Computed values

Compound & Space group & System & expt. & Functional & Remark & Result \\
\hline
orthorhombic Mo2ReS8V & Pmm2, No. 25 & - & - & SCAN & - & D(E) averaged from about 0.4 eV below to about 0.4 eV above E$_F$ 0.392 states/eV per atom \\
TaMoS$_4$ & P-6m2 & substitutional In impurity at the Mo site (InMo), on 1 of 4 sublattice sites & - & r2SCAN+rVV10 & - & D(E) averaged from about 0.4 eV below to about 0.4 eV above E$_F$ 0.549 states/eV per atom \\
β-Ti$_3$Au & Pm-3n & - & - & r2SCAN+rVV10 & - & D(E) averaged from about 0.4 eV below to about 0.4 eV above E$_F$ 1.008 states/eV per atom \\
HfTiTa2Si8 & Pm & - & - & PBEsol & - & D(E) averaged from about 0.4 eV below to about 0.4 eV above E$_F$ 0.411 states/eV per atom \\
ZrNbMo4S12 & Cm & - & - & GFN1-xTB (tight binding) & - & D(E) averaged from about 0.4 eV below to about 0.4 eV above E$_F$ 0.493 states/eV per atom; shear modulus (VRH average) 21.80 GPa; Young's modulus (Voigt–Reuss–Hill average) 57.23 GPa; frequency of the highest optical mode at Γ in the computed cell 375.6 1/cm; energy of mixing ΔE$_{mix}$ (reference states: NbMo$_2$S$_6$ and ZrMo$_2$S$_6$, both in space group Cm) -8.207 meV per atom; Poisson's ratio (Hill) 0.313 \\
Sn2GeSi & P3m1 & - & - & LAK & - & D(E) averaged from about 0.4 eV below to about 0.4 eV above E$_F$ 0.099 states/eV per atom \\
In$_2$B$_4$N$_3$P$_3$ & Cm & - & - & PBE+D4 & - & D(E) averaged from about 0.4 eV below to about 0.4 eV above E$_F$ 0.172 states/eV per atom \\
Hf$_2$TiCN$_2$ & P3m1 & - & - & LDA & - & D(E) averaged from about 0.4 eV below to about 0.4 eV above E$_F$ 0.291 states/eV per atom \\
Ba$_3$N & P6$_3$/mcm & - & - & AM05 & - & D(E) averaged from about 0.4 eV below to about 0.4 eV above E$_F$ 0.866 states/eV per atom \\
fcc Au & - & - & shear modulus = 28.5 GPa (polycrystal, hard drawn), Young's modulus = 79 GPa (fcc, 293 K, annealed), C11 = 186 GPa (single crystal, 298 K, adiabatic), C12 = 161 GPa, C44 = 42 GPa (cubic, single crystal, 296.5 K) & r2SCAN+rVV10 & - & D(E) averaged from about 0.4 eV below to about 0.4 eV above E$_F$ 0.286 states/eV per atom; shear modulus (VRH average) 21.91 GPa; Young's modulus (Voigt–Reuss–Hill average) 62.99 GPa; elastic stiffness c11 184.8 GPa; elastic stiffness c12 159.6 GPa; elastic stiffness c44 31.72 GPa \\
ordered SrPd$_2$AsSb$_{0.5}$P$_{0.5}$ & P4mm & neutral As on the Pd site (AsPd) (next to 2 As and 2 P), 30 atoms/cell & - & LAK & - & D(E) averaged from about 0.4 eV below to about 0.4 eV above E$_F$ 0.386 states/eV per atom \\
V$_3$MoCo$_4$Si$_4$ & P-43m & - & - & AM05 & doubtful & D(E) averaged from about 0.4 eV below to about 0.4 eV above E$_F$ 0.431 states/eV per atom \\